Simulation summary

Sr7Fe2O10 [R-3m]
functional: r²SCAN
largest atomic moment: 3.54 μB
magnetisation: 0.00 T
lead of parallel spins over the best other order: -147 meV per magnetic atom

ytterbium nickel carbide (YbNiC₂) [Amm2]
functional: r²SCAN
shear modulus: 96 GPa
Young's modulus: 235 GPa

CeVO3 [Pnma]
functional: GGA-PBE
volume: 12.0 Å³/atom
observed: volume 11.87 Å³/atom (diffraction)

inverse trirutile Mn₂TeO₆ [P4₂/mnm]
functional: r²SCAN+U
spin polarisation of a current along its best direction: 0.0 %
largest altermagnetic splitting: 0.00 eV
mean altermagnetic splitting: 0.000 eV
lead of the best altermagnetic order over the best other: -103.1 meV per magnetic atom

Ni₃TeI₅ [P31m]
functional: r²SCAN
volume: 30.5 Å³/atom

calcium manganite [R3̄]
functional: r²SCAN
calculated band gap: 2.54 eV
observed: CaMnO3 (Pnma): optical gap 1.55 eV (at room temperature, from the onset of optical conductivity)

thallium barium selenide (Tl₂Ba₃Se₄) [P3̄m1]
functional: r²SCAN+rVV10
bulk modulus: 32 GPa

strontium bismuth iodide (Sr₂BiI) [R3̄m]
functional: GGA-PBE
net moment: 0.00 μB/atom

lithium zinc vanadate [Pc]
functional: r²SCAN
energy of formation: -2.29 eV/atom

Hf2ZrNi9 [R-3m]
functional: r²SCAN
net moment: 0.00 μB/atom

BaY2F8 [C2/m]
functional: HSE06
calculated band gap: 9.50 eV

cesium tantalum telluride (Cs₃TaTe₄) [Cmc2₁]
functional: GGA-PBE
volume: 50.8 Å³/atom

rubidium platinum oxide (Rb₂Pt₃O₄) [R3̄m]
functional: HSE06
volume: 19.7 Å³/atom

Ca4FeO5 [R-3m]
functional: r²SCAN+U
remark: the magnetic order is undecided
largest atomic moment: 3.55 μB

thallium bismuth oxide (TlBiO₂) [I4̄]
functional: GGA-PBEsol
net moment: 0.00 μB/atom

Ba2LaAg5S6 [C2/m]
functional: r²SCAN+rVV10
density: 5.78 g/cm³
energy above competing phases: -19 meV/atom
cohesive energy: 4.34 eV/atom

barium phosphide (Ba₃P₁₄) [P1̄]
functional: r²SCAN+rVV10
volume: 25.9 Å³/atom
observed: Ba3P14 (P21/c): volume 24.94 Å³/atom (diffraction)

lead cadmium fluoride (PbCdF₆) [R3̄]
functional: r²SCAN
density: 5.77 g/cm³
energy above competing phases: -21 meV/atom
cohesive energy: 3.39 eV/atom

BeBCN₃ [P2₁]
functional: r²SCAN
volume: 7.9 Å³/atom

Cu4Zr5S11 [R-3m]
functional: the learned potential PET-MAD, at its own relaxed structure and not DFT's
volume in a learned potential, at its own relaxed structure: 20.17 Å³ per atom
formation energy in a learned potential, at its own relaxed structures: -1.263 eV per atom
energy above rivals in a learned potential, at its own relaxed structures: 136 meV per atom

GdVB₂O₆ [R3̄]
functional: r²SCAN
volume: 10.6 Å³/atom

Be₂Ca₂AsP₃ [Pm]
functional: r²SCAN
bulk modulus: 68 GPa

fluorite-type mercuric fluoride, ion: F, by: interstitial
functional: the learned potential PET-MAD (on structures that it relaxed and DFT didn't)
migration barrier for interstitial F, by a learned potential: 0.09 eV
migration barrier for interstitial F in all three directions, by a learned potential: 0.09 eV

barium platinum hydride (Ba₂PtH₂) [I4/mmm]
functional: r²SCAN
volume: 23.0 Å³/atom